| crystal | space group | case | functional | remark | result | measured |
|---|---|---|---|---|---|---|
| YBaCuFeO5 | P4mm | -1.5% biaxial strain in the (001) plane | GGA-PBEsol | - | average DOS within approximately ±0.2 eV of the Fermi level 0.224 states/eV per atom; largest single-site spin moment (m$_{max}$) 3.549 Bohr magnetons | - |
| Ba$_{3}$Zr$_{2}$Te$_{7}$ | I4/mmm | - | GGA-PBE | - | average DOS within approximately ±0.4 eV of the Fermi level 0.206 states/eV per atom | - |
| ordered Sn$_{0.25}$Si$_{0.75}$O$_{2}$ | C2/m | ε_[010] = +2%, uniaxial | r2SCAN meta-GGA | doubtful: it includes the strain energy of another functional's geometry | E(ε) − E(0) 9.084 meV/atom | - |
| WTaCAl | R3m | - | GGA-PBE | - | lowest zone-center optical phonon frequency (negative if imaginary) 120.7 cm⁻¹ | - |
| BaMg$_{2}$Sb$_{2}$ | P$\bar{3}$m1 | - | rev-vdW-DF2 | - | single-crystal elastic constant C33 66.45 GPa; single-crystal elastic constant C44 25.50 GPa; Poisson's ratio (Hill) 0.229; longitudinal wave velocity of the polycrystalline aggregate 3.995 km s⁻¹; speed of sound (shear waves, polycrystal) 2.368 km s⁻¹; θ$_{D}$ from elastic constants 242.7 K | - |
| RuCuAl$_{2}$ | Cmme | - | GGA-PBE | - | d$_{max}$ from Ru to its first coordination shell 3.192 Å | - |
| 2H-PbI$_{2}$ | - | biaxially strained by -2.25% in the (0001) plane, cell otherwise fixed | GW (G0W0@LDA) | - | theoretical energy gap 3.02 eV | unstrained PbI2 (P-3m1): band gap 2.55 eV (a direct gap, at about 4 K, from the exciton series) |
| zinc-blende CdTe | F$\bar{4}$3m | at a pressure of 2 GPa | SevenNet-l3i5 (machine-learned potential) | - | V/N 34.6 Å³/atom | CdTe (F-43m) at ambient pressure: volume 34.01 Å³/atom (diffraction) |